Simulation summary

NpSi [Cmcm], (001) surface, 17.0 Å film / r²SCAN / work function φ: 4.12 eV
CaBiO2Cl [P21/m], (110) face, film thickness 10.2 Å / MACE-MPA-0 (machine-learned potential) / surface energy σ: 0.42 J m-2
Hf2CoSn [P21/m], (100) face, film thickness 16.3 Å / r²SCAN / density of states N(E) averaged over approximately E_F ± 0.2 eV: 0.689 states/eV per atom
Sc4FeRh3 [I4/mmm], neutral Rh vacancy defect (Vac_Rh) (site 1 of 2), 32-atom simulation cell, with respect to the elemental phases / r²SCAN / E_f: 3.18 eV
HgZn5S6 [P3m1], neutral Zn vacancy (site 3 of 5), 36-atom cell, from the pure elements / r²SCAN / E_f: 4.48 eV
Mg2Cd2AsSe2I [P1] / GGA-PBEsol / atomic volume: 29.3 Å³/atom
Ti3S4Se2 [P3m1] / LDA / density of states N(E) averaged over approximately E_F ± 0.4 eV: 0.286 states/eV per atom
BaSr2GaO4F [I4/mcm], Pb substituting for Ga, 1 in 4 / LAK / total magnetic moment per cell: 1 μ_B / maximum local spin moment: 0.178 μ_B
Zr2AgAl [P4/mmm], Zn-on-Al substitution (Zn_Al), on 1 of 8 sublattice sites / HISS / density of states N(E) averaged over approximately E_F ± 0.4 eV: 0.629 states/eV per atom
YCu3O4 [Pm-3n] / HSE / density of states N(E) averaged over approximately E_F ± 0.4 eV: 0.295 states/eV per atom
Cu4Al3 [R-3], neutral Al on the Cu site (Al_Cu) (next to 6 Al and 8 Cu), supercell of 28 atoms, under copper-rich conditions / PET-MAD-S 1.6 (machine-learned potential) / E_f: 0.77 eV
NbSi2C3 [Imm2], (010) face, film thickness 9.7 Å / PET-OMat-S (machine-learned potential) / surface energy σ: 1.78 J m-2
Cd3SSeTe [P63mc], (10-10) surface, 3.8 Å film / r²SCAN / VBM depth below vacuum: 5.44 eV
RbK2P [Fm-3m] / r²SCAN+SOC (remark: doubtful) / direction-averaged hole mass m_h (harmonic mean): 1.201 mₑ
rutile GeO2 [P42/mnm], Ta substituting for Ge, 1 in 8 / HSE / computed largest energy gap near the Fermi level: 3.006 eV / total magnetic moment per cell: 1 μ_B [experiment: undoped GeO2 (rutile, P42/mnm): band gap = 4.68 eV (10 K, optical absorption)]
Cd3Zn2SSe4 [R3m], (11-20) face, film thickness 8.3 Å / r²SCAN / surface energy σ: 0.36 J m-2
La3InGe [Fmmm], (110) face, film thickness 8.7 Å / r²SCAN / surface energy σ: 1.06 J m-2
Ta2RhAl3 [P63/mmc], Nb-on-Ta substitution (Nb_Ta), on 1 of 12 sublattice sites / GGA-PBEsol / substitution energy: -0.14 eV
ordered GaP0.875As0.125 [R3], Ge-on-P substitution (Ge_P) (site 3 of 3), on 1 of 14 sublattice sites / LDA / computed E_LUMO − E_HOMO: 0.000 eV
Sc3RuPt2 [P4/mmm], (110) face, film thickness 9.3 Å / r²SCAN / mean NN distance: 2.708 Å / film thickness (nucleus to nucleus): 7.128 Å / min. internuclear distance: 2.613 Å
Mg5Rh6Sn [Cmmm] / HSE (remark: doubtful: it includes the strain energy of another functional's geometry) / ΔH_f: -0.74 eV/atom
ordered HfSe1.5Te0.5 [Pm], atomically thin sheet, 2 monolayers / r²SCAN+D3(BJ) / cleaving energy: 0.35 J m-2
Zr5Zn2Sn [Fmmm], neutral Sn vacancy defect (Vac_Sn), 32 atoms per supercell / OFR2 / density of states N(E) averaged over approximately E_F ± 0.4 eV: 1.310 states/eV per atom
TiPd2In [P63/mmc], (10-10) surface, 7.6 Å film / r²SCAN / surface energy σ: 1.67 J m-2
Y2Pt3CuGe4 [C222], Ir-on-Pt substitution (Ir_Pt) (4-fold site), on 1 of 9 sublattice sites / r²SCAN+rVV10 / density of states N(E) averaged over approximately E_F ± 0.4 eV: 0.421 states/eV per atom
Ca2Ag3In2 [C2/m] / GGA-PBEsol / atomic volume: 23.2 Å³/atom
Y2PdAuAl4 [Amm2], (010) surface, 4.3 Å film / SCAN+rVV10 (remark: doubtful: it includes the strain energy of another functional's geometry) / surface energy σ: 1.71 J m-2
TaSn3S8 [P2/m], neutral S vacancy defect (Vac_S) (site 2 of 4), 24 atoms per supercell / HSEsol / density of states N(E) averaged over approximately E_F ± 0.4 eV: 0.120 states/eV per atom
MgMn2F6 [R-3], (0001) surface, 15.2 Å film / GGA-PBEsol (remark: doubtful: the cell's symmetry or starting geometry may have kept it from a lower structure) / VBM depth below vacuum: 6.26 eV
MnCoSe2 [P-4m2] / rVV10+SOC (remark: doubtful) / computed bandgap energy: 0.00 eV
Ca6HfSe5S3 [Fmm2] / PET-OMAD-S (machine-learned potential) / bulk modulus: 48 GPa
SrMn2F6 [C2/m], (010) surface, 6.1 Å film / HSE (remark: not the ground state) / magnetization M: 1.11 μ_B/atom